Formula	Space group	System	Theory	Remark	Result	experiment
rosiaite-type calcium metaantimonate	-	free carriers (electrons)	r2SCAN + SOC	-	S (600 K, doping 1e+18 cm⁻³) -473 μV/K; S (600 K, doping 1e+19 cm⁻³) -278 μV/K; S (600 K, doping 1e+20 cm⁻³) -110 μV/K	-
Bi<sub>4</sub>GeS<sub>7</sub>	Cm	-	r2SCAN and r2SCAN+rVV10	-	refractive index for light polarized at θ = 13° from z and φ = 0° from x 3.351; refractive index for light polarized at θ = 77° from z and φ = 180° from x 3.835; n<sub>b</sub> 4.062	-
YTe3	Cmcm	-	r2SCAN+rVV10	-	highest phonon frequency ω<sub>max</sub> 161 cm⁻¹; ⟨ω<sub>ph</sub>⟩ 105 cm⁻¹; θ<sub>D</sub> (from mean phonon frequency) 201 K; widest gap in the phonon density of states 0 cm⁻¹; phonon zero-point energy E<sub>ZP</sub> 19.5 meV/atom; gravimetric heat capacity at constant volume (298 K) 0.207 J g⁻¹ K⁻¹	Debye temperature 183.8 K (single crystal, calorimetric, relaxation calorimetry)
TiW<sub>3</sub>	Immm	-	PBEsol + SOC	-	electrical resistivity at 300 K 12 uOhm cm	-
half-Heusler YAuSn	-	-	DFT-r2SCAN	-	Y-projected mean phonon frequency 153 cm⁻¹; Au-projected mean phonon frequency 90 cm⁻¹; Sn-projected mean phonon frequency 122 cm⁻¹	-
PrPdIn	P-62m	-	DFT-r2SCAN	-	electrical resistivity at 300 K 76 uOhm cm	-
Ba<sub>4</sub>In<sub>6</sub>O<sub>13</sub>	Iba2	-	DFT-r2SCAN	without LO-TO splitting	highest-frequency Γ mode without LO–TO splitting 730 cm⁻¹	-
calcium ferrite (CaFe<sub>2</sub>O<sub>4</sub>)	Cmcm	at a temperature of 300 K	r2SCAN+U	-	cutoff frequency for 50% of the phonon heat transport in 100 nm grains 118 cm⁻¹; cutoff frequency for 90% of the phonon heat transport in 100 nm grains 299 cm⁻¹	-
hexagonal BaAl2O4	P63	-	DFT-r2SCAN	signs depend on the cell's orientation	electro-optic tensor element r<sub>41</sub> -0.75 pm/V; electro-optic tensor element r<sub>51</sub> 0.36 pm/V; electro-optic tensor element r<sub>13</sub> 0.04 pm/V; electro-optic tensor element r<sub>33</sub> 0.00 pm/V	-
alpha-TiNBr	Pmmn	electrons	HSE06 + SOC	-	S (600 K, doping 1e+18 cm⁻³) -546 μV/K; S (600 K, doping 1e+19 cm⁻³) -348 μV/K; S (600 K, doping 1e+20 cm⁻³) -152 μV/K; S (600 K, doping 1e+21 cm⁻³) -22 μV/K	-
tristrontium uranate (Sr<sub>3</sub>UO<sub>6</sub>)	P2<sub>1</sub>/c	-	DFT-r2SCAN	-	spontaneous polarisation 0.0 μC/cm²	-
Be<sub>2</sub>SnSiP<sub>4</sub>	I-4	-	DFT-r2SCAN	-	gravimetric heat capacity at constant volume (298 K) 0.541 J g⁻¹ K⁻¹	-